* PtSe2 (#166), two-dimensional crystal, 5 monolayers: optB88-vdW ionization potential 5.1 eV
* Zr4AuGa (#124): PET-OMat-S (machine-learned potential) formation enthalpy -0.4 eV atom⁻¹
* thortveitite-type Cd2V2O7: GGA-PBEsol mean atomic volume 14 A^3/atom; vs experiment: Cd2V2O7 (P-1): volume 12.79 Å³/atom (296 K, diffraction)
* SnMoO4 (#109), (110) facet, thickness t = 4.7 Å: N12 (remark: not the ground state) ionization potential 6.6 eV